When a (11-20)-oriented ordered Zn0.5Hg0.5S0.5Se0.5 surface [P3m1, No. 156] (8.3 Å thick film) is calculated with PBE+D3(BJ), the ionisation energy is 5.8 eV.

When SnO2 (rutile, P42/mnm) is measured, the ionisation energy is 8.5 eV. When a (0001)-oriented surface of stannic oxide (SnO2) [P3121, No. 152] (8.3 Å thick film) is calculated with DFT-PBEsol, the ionisation energy is 7.4 eV.

We ran DFT (LDA) on a substitutional Sb impurity at the Si site (Sb_Si) (next to 4 Sn) in ordered Sn0.5Ge0.25Si0.25 [P3m1, No. 156] (1 out of 8) and found that its density of states N(E) averaged over approximately EF ± 0.4 eV is 0.180 states/eV per atom.

We ran DFT-PBEsol on a (100)-oriented surface of rammelsbergite (nickel diarsenide) [Pnnm, No. 58] (11.7 Å thick film) and found that its density of states N(E) averaged over approximately EF ± 0.2 eV is 0.334 states/eV per atom.

We ran RPBE on a neutral Sb vacancy (V_Sb) (site 2 of 2) in NaSb [P21/c, No. 14] (32-atom host supercell, Sb-rich regime) (remark: doubtful: it includes the strain energy of another functional's geometry) and found that its energy of formation is 0.8 eV.

When a substitutional Hf impurity at the Ti site (Hf_Ti) in VTiCN [R3m, No. 160] (1 out of 7) is calculated with DFT-PBEsol, the density of states N(E) averaged over approximately EF ± 0.4 eV is 0.421 states/eV per atom.

We ran DFT-PBE on a neutral N-on-P antisite in Ga2Al2N3P [P3m1] (32-atom cell) and found that its density of states N(E) averaged over approximately EF ± 0.4 eV is 0.048 states/eV per atom.

Experimentally, GeSe (Pnma) has a = 10.842, b = 3.839, c = 4.395 Å (295 K, powder XRD, on the paper's own axes). We ran rVV10 on germanium monoselenide (GeSe) [Pnma, No. 62] (biaxially strained by +2% in the (100) plane) and found that its unit cell dimension a is 11.19 Å, its lattice parameter b is 4.030 Å and its lattice parameter c is 4.575 Å.

When cubic aluminium phosphide is calculated with DFT-PBE, the cell volume per atom is 21 Å³/atom.

As measured, AlN (P63mc) has an ionisation energy of 9.5 eV (air-exposed epitaxial film, unchanged after sputter and anneal, synchrotron ARUPS). When the (10-10) surface of wurtzite AlN [P63mc] (16.2 Å film) is calculated with DFT (LDA), the ionisation energy is 5.9 eV.

When Pt substituting for Pd in Cs2PdI6 [Fm-3m] (1 in 4) is calculated with DFT-PBEsol, the unit cell dimension a is 11.20 Å, the mean dopant-site bond length (CN = 6) is 2.676 Å and the volume change per atom is 1.289 %.

When a (001)-oriented surface of rubidium fluorosulfite (RbSO2F) [P21/m, No. 11] (20.4 Å thick film) is calculated with PBE0@PBE, the calculated VBM–CBM gap is 6.4 eV.

When the (001) surface of SnGe5 [C2/m] (10.7 Å film, hydrogen-capped) is calculated with DFT-PBE, the slab thickness between the outermost non-H nuclei is 10.17 Å and the shortest distance between non-H atoms is 2.484 Å.

When VCo2NiSi2 [P21/m] is calculated with DFT-PBE, the density of states N(E) averaged over approximately EF ± 0.4 eV is 0.861 states/eV per atom.

When a substitutional Fe impurity at the Co site (Fe_Co) in cobalt monoaluminide (CoAl) [R-3m, No. 166] (1 out of 16) is calculated with DFT-PBEsol, the energy of substitution is 0.3 eV.

We ran DFT (LDA) on NbMoS4 [Pmmn] (remark: doubtful) and found that its density of states N(E) averaged over approximately EF ± 0.4 eV is 0.449 states/eV per atom.